| Compound | Symmetry | Method | Result | observed |
|---|---|---|---|---|
| FeAl2O4 | Fd-3m | r²SCAN | isotropic shear modulus 84.5 GPa; Young's modulus (isotropic average) 223 GPa; Poisson's ratio of a randomly oriented polycrystal 0.323; elastic constant C11 280 GPa; elastic constant C12 175 GPa; elastic constant C13 175 GPa | shear modulus = 84.5 GPa (single crystal, MHz ultrasonics), Poisson's ratio = 0.324 (spinel, 298 K, Hill average from single-crystal constants, ultrasonic pulse), C11 = 266 GPa (hercynite, spinel, single crystal, 298 K), C12 = 182.5 GPa (single crystal, MHz ultrasonics) |
| paraelectric SbSI | - | r2SCAN+D4 | isotropic shear modulus 10.7 GPa; Young's modulus (isotropic average) 27.0 GPa; Poisson's ratio of a randomly oriented polycrystal 0.260; elastic constant C11 27.4 GPa; elastic constant C12 8.5 GPa; elastic constant C13 8.1 GPa | - |
| hexagonal WC | P-6m2 | LAK | isotropic shear modulus 301 GPa; Young's modulus (isotropic average) 720 GPa; Poisson's ratio of a randomly oriented polycrystal 0.196; elastic constant C11 741 GPa; elastic constant C12 230 GPa; elastic constant C13 157 GPa | shear modulus = 270 GPa (298 K), Young's modulus = 669 GPa (ceramic, 298 K, self-bonded sintered compact), Poisson's ratio = 0.21 (ceramic), C11 = 720 GPa (single crystal), C12 = 254 GPa (single crystal), C13 = 267 GPa (single crystal) |
| chalcopyrite ZnSiP2 | I-42d | r²SCAN | isotropic shear modulus 60.3 GPa; Young's modulus (isotropic average) 149 GPa; Poisson's ratio of a randomly oriented polycrystal 0.235; elastic constant C11 150 GPa; elastic constant C12 62.1 GPa; elastic constant C13 68.1 GPa | - |
| CaTi2O4-type MgCr2O4 | - | rev-vdW-DF2 | isotropic shear modulus 99.7 GPa; Young's modulus (isotropic average) 255 GPa; Poisson's ratio of a randomly oriented polycrystal 0.279; elastic constant C11 346 GPa; elastic constant C12 116 GPa; elastic constant C13 73.5 GPa | - |
| TbPO4 | I41/amd | revTPSS | isotropic shear modulus 59.6 GPa; Young's modulus (isotropic average) 157 GPa; Poisson's ratio of a randomly oriented polycrystal 0.316; elastic constant C11 262 GPa; elastic constant C12 27.7 GPa; elastic constant C13 94.8 GPa | - |
| sodium beta-alumina (NaAl11O17) | - | r2SCANh | isotropic shear modulus 76.3 GPa; Young's modulus (isotropic average) 199 GPa; Poisson's ratio of a randomly oriented polycrystal 0.305; elastic constant C11 356 GPa; elastic constant C12 138 GPa; elastic constant C13 71.2 GPa | Young's modulus = 210 GPa (β-Al2O3), Poisson's ratio = 0.25 (β-Al2O3), C11 = 351 GPa (beta alumina, single crystal, optical interferometry), C12 = 143 GPa (beta alumina, single crystal, inelastic neutron scattering) |
| rock-salt NaBr | - | r2SCAN+rVV10 | isotropic shear modulus 14.6 GPa; Young's modulus (isotropic average) 36.5 GPa; Poisson's ratio of a randomly oriented polycrystal 0.251; elastic constant C11 53.6 GPa; elastic constant C12 9.7 GPa; elastic constant C13 9.7 GPa | shear modulus = 11.91 GPa (rock salt, 298 K, Hill average of single-crystal elastic constants, ultrasonic pulse), Young's modulus = 29 GPa, Poisson's ratio = 0.254 (rock salt, 300 K, Hill average of single-crystal elastic constants, ultrasonic pulse), C11 = 38.7 GPa (rock-salt, single crystal, 293 K), C12 = 9.7 GPa (rock-salt, single crystal, 293 K) |
| CrVO4-type InVO4 | - | HSE06 | isotropic shear modulus 46.3 GPa; Young's modulus (isotropic average) 119 GPa; Poisson's ratio of a randomly oriented polycrystal 0.281; elastic constant C11 219 GPa; elastic constant C12 71.6 GPa; elastic constant C13 76.7 GPa | - |
| L12 ScAl3 | - | r²SCAN | isotropic shear modulus 79.5 GPa; Poisson's ratio of a randomly oriented polycrystal 0.171; elastic constant C44 80.6 GPa; elastic constant C66 80.6 GPa | shear modulus = 68 GPa, Poisson's ratio = 0.201 |
| TiBe12 | I4/mmm | B3LYP | isotropic shear modulus 141 GPa; Young's modulus (isotropic average) 311 GPa; Poisson's ratio of a randomly oriented polycrystal 0.101; elastic constant C11 362 GPa; elastic constant C12 3.9 GPa; elastic constant C13 27.8 GPa | shear modulus = 127 GPa (ceramic, ultrasonic velocity), Young's modulus = 294.9 GPa (polycrystal, nanoindentation), Poisson's ratio = 0.099 (D2b) |
| sillenite-type Bi12SiO20 | - | optB86b-vdW | isotropic shear modulus 34.3 GPa; Young's modulus (isotropic average) 87.2 GPa; Poisson's ratio of a randomly oriented polycrystal 0.271; elastic constant C11 129 GPa; elastic constant C12 30.8 GPa; elastic constant C13 30.8 GPa | shear modulus = 33 GPa, Young's modulus = 84 GPa, Poisson's ratio = 0.28, C11 = 128 GPa (cubic, single crystal), C12 = 29.7 GPa (cubic, single crystal, 298 K) |